Calculated properties

We ran PBE on AgI (F-43m) and found that its GH is 6.07 GPa, its Young's modulus E in the Hill approximation is 16.89 GPa, its elastic constant C11 is 30.41 GPa, its elastic constant C12 is 23.81 GPa, its elastic constant C44 is 9.11 GPa and its VRH Poisson's ratio is 0.392. Experiment gives AgI (wurtzite, P63mc) a shear modulus of 4.39 GPa (298 K, Hill average of measured single-crystal constants, ultrasonic pulse). Experiment gives AgI (β, P63mc) a Young's modulus of 12 GPa and a Poisson's ratio of 0.4.
We ran PBEsol on YAuO2 (P63/mmc) and found that its GH is 27.78 GPa, its Young's modulus E in the Hill approximation is 77.64 GPa, its elastic constant C11 is 177.1 GPa, its elastic constant C12 is 67.86 GPa and its elastic constant C13 is 100.6 GPa.
We ran PBEsol on ordered Zn0.75Hg0.25S (P-43m, No. 215) and found that its GH is 27.51 GPa, its Young's modulus E in the Hill approximation is 73.43 GPa, its maximum phonon frequency at Γ (simulation cell) is 315.0 1/cm, its ΔE_mix vs. F-43m ZnS and F-43m HgS is 16.77 meV per atom, its VRH Poisson's ratio is 0.335 and its longitudinal sound speed in the polycrystalline material is 4.582 km s⁻¹.
When ordered Hg0.5Zn0.5Se (P3m1, No. 156) is calculated with PET-OMAD-S (machine-learned potential), the GH is 19.08 GPa, the Young's modulus E in the Hill approximation is 51.30 GPa, the elastic constant C11 is 77.41 GPa, the elastic constant C12 is 43.50 GPa, the elastic constant C13 is 38.66 GPa and the elastic constant C33 is 100.9 GPa.
When ZrSc2B6 (R-3m, No. 166) is calculated with PET-OMAD-S (machine-learned potential), the GH is 191.2 GPa, the Young's modulus E in the Hill approximation is 431.8 GPa, the maximum phonon frequency at Γ (simulation cell) is 775.4 1/cm, the ΔE_mix vs. P6/mmm ZrB2 and P6/mmm ScB2 is -14.57 meV per atom, the VRH Poisson's ratio is 0.129 and the longitudinal sound speed in the polycrystalline material is 9.897 km s⁻¹.
When HfWN (P3m1, No. 156) is calculated with SevenNet-0 (machine-learned potential), the GH is 75.88 GPa, the Young's modulus E in the Hill approximation is 206.9 GPa, the elastic constant C11 is 340.7 GPa, the elastic constant C12 is 190.6 GPa, the elastic constant C13 is 198.0 GPa and the elastic constant C33 is 435.8 GPa.
We ran MACE-MPA-0 (machine-learned potential) on SrCd4 (I4/mmm, No. 139) and found that its GH is 8.57 GPa, its Young's modulus E in the Hill approximation is 23.51 GPa, its elastic constant C11 is 31.82 GPa, its elastic constant C12 is 27.48 GPa, its elastic constant C13 is 28.61 GPa and its elastic constant C33 is 52.04 GPa.
When CdBeSeTe (P3m1, No. 156) is calculated with PBEsol, the GH is 20.38 GPa, the Young's modulus E in the Hill approximation is 53.84 GPa, the elastic constant C11 is 67.71 GPa, the elastic constant C12 is 35.08 GPa and the elastic constant C13 is 33.92 GPa.
When GaAl2P2As (I-4m2, No. 119) is calculated with GFN1-xTB (tight binding), the GH is 34.75 GPa, the Young's modulus E in the Hill approximation is 89.12 GPa, the elastic constant C11 is 122.0 GPa, the elastic constant C12 is 29.92 GPa, the elastic constant C13 is 52.77 GPa and the elastic constant C33 is 98.78 GPa.
We ran SevenNet-0 (machine-learned potential) on B2 YZn (Pm-3m, No. 221) and found that its GH is 20.30 GPa, its Young's modulus E in the Hill approximation is 54.78 GPa, its elastic constant C11 is 88.19 GPa, its elastic constant C12 is 46.89 GPa, its elastic constant C44 is 20.06 GPa and its VRH Poisson's ratio is 0.349. When it is measured, the C11 is 94 GPa, the C12 is 46.5 GPa (single crystal, single-crystal measurement) and the C44 is 47.3 GPa (single crystal, single-crystal measurement).
When hexagonal-diamond Ge (under 6 GPa) is calculated with PET-OMAD-S (machine-learned potential), the GH is 44.53 GPa, the Young's modulus E in the Hill approximation is 114.7 GPa, the elastic constant C11 is 153.3 GPa, the elastic constant C12 is 62.20 GPa, the elastic constant C13 is 51.08 GPa and the elastic constant C33 is 175.8 GPa. In experiments on Ge (Fd-3m) at ambient pressure, the shear modulus is 53.82 GPa (298 K, quasi-isotropic). In experiments on Ge (cubic, Fd-3m) at ambient pressure, the Young's modulus is 130.3 GPa (298 K).
When Al3GaAs4 (P-43m) is calculated with PET-OMAD-S (machine-learned potential), the GH is 36.78 GPa, the Young's modulus E in the Hill approximation is 93.11 GPa, the maximum phonon frequency at Γ (simulation cell) is 362.5 1/cm, the ΔE_mix vs. F-43m GaAs and F-43m AlAs is 3.034 meV per atom, the VRH Poisson's ratio is 0.266 and the empirically predicted hardness HV is 5.554 GPa.
When InGaN2 (R-3m) (+3% uniaxial strain along [0001]) is calculated with PBEsol, the GH is 85.98 GPa, the Young's modulus E in the Hill approximation is 223.1 GPa, the elastic constant C11 is 321.8 GPa, the elastic constant C12 is 163.4 GPa and the elastic constant C13 is 71.06 GPa.
When ordered AlP0.5As0.5 (P3m1, No. 156) is calculated with PBEsol, the GH is 40.91 GPa, the Young's modulus E in the Hill approximation is 104.7 GPa, the elastic constant C11 is 139.8 GPa, the elastic constant C12 is 55.61 GPa and the elastic constant C13 is 40.77 GPa.
When Si3C5 (P-43m, No. 215) is calculated with PBEsol, the GH is 219.0 GPa, the Young's modulus E in the Hill approximation is 508.3 GPa, the maximum phonon frequency at Γ (simulation cell) is 888.9 1/cm, the alloy formation energy referenced to the Fd-3m phases of silicon and carbon is 152.0 meV per atom, the VRH Poisson's ratio is 0.161 and the empirically predicted hardness HV is 33.07 GPa.
We ran rev-vdW-DF2 on Sc3InC (Pm-3m, No. 221) (in the unit cell of Ti3InC) and found that its GH is 131.5 GPa, its Young's modulus E in the Hill approximation is 327.0 GPa, its elastic constant C11 is 423.5 GPa, its elastic constant C12 is 107.3 GPa, its elastic constant C44 is 116.2 GPa and its VRH Poisson's ratio is 0.244.
We ran PBE on rock-salt SrS (Fm-3m, No. 225) and found that its GH is 32.37 GPa, its Young's modulus E in the Hill approximation is 79.48 GPa, its elastic constant C11 is 108.2 GPa, its elastic constant C12 is 18.85 GPa, its elastic constant C44 is 26.04 GPa and its maximum phonon frequency at Γ (simulation cell) is 211.1 1/cm.
When BaMg2Bi2 (P-3m1, No. 164) is calculated with PBEsol, the GH is 22.54 GPa, the Young's modulus E in the Hill approximation is 55.78 GPa, the elastic constant C11 is 66.64 GPa, the elastic constant C12 is 21.00 GPa and the elastic constant C13 is 20.95 GPa.
When KYS2 (R-3m, No. 166) is calculated with LDA, the GH is 33.23 GPa, the Young's modulus E in the Hill approximation is 82.37 GPa, the elastic constant C11 is 105.5 GPa, the elastic constant C12 is 28.52 GPa and the elastic constant C13 is 30.78 GPa.
When TaP (I4_1md, No. 109) is calculated with PBEsol, the GH is 123.4 GPa, the Young's modulus E in the Hill approximation is 311.8 GPa, the elastic constant C11 is 371.9 GPa, the elastic constant C12 is 182.2 GPa, the elastic constant C13 is 145.9 GPa and the elastic constant C33 is 306.0 GPa.
We ran PBEsol on zinc-blende AlSb (-1.5% strain applied along the [110] axis) and found that its GH is 29.20 GPa, its Young's modulus E in the Hill approximation is 74.59 GPa, its energy difference ΔE with respect to the unstrained lattice is 1.696 meV per atom, its stress along the uniaxial loading direction (positive for tension) is -1.200 GPa and its VRH Poisson's ratio is 0.277. Experiment gives unstrained AlSb (F-43m) a Young's modulus of 83 GPa (polycrystal, 298 K) and a Poisson's ratio of 0.268 (isotropic average of measured elastic constants). Experiment gives unstrained AlSb (zincblende, F-43m) a shear modulus of 31.1 GPa (isotropic polycrystal average).
We ran revPBE on rock-salt MgSe (Fm-3m) and found that its GH is 39.25 GPa, its Young's modulus E in the Hill approximation is 95.88 GPa, its elastic constant C11 is 106.1 GPa, its elastic constant C12 is 32.97 GPa and its elastic constant C44 is 41.14 GPa.
When TiMo3 (P4/mmm, No. 123) is calculated with EAM (force field), the GH is 103.8 GPa, the Young's modulus E in the Hill approximation is 268.9 GPa, the elastic constant C11 is 360.9 GPa, the elastic constant C12 is 153.6 GPa, the elastic constant C13 is 151.6 GPa and the elastic constant C33 is 332.1 GPa.
When VFeP (F-43m, No. 216) is calculated with PBEsol, the GH is 119.0 GPa, the Young's modulus E in the Hill approximation is 305.6 GPa, the elastic constant C11 is 377.8 GPa, the elastic constant C12 is 164.0 GPa and the elastic constant C44 is 127.9 GPa.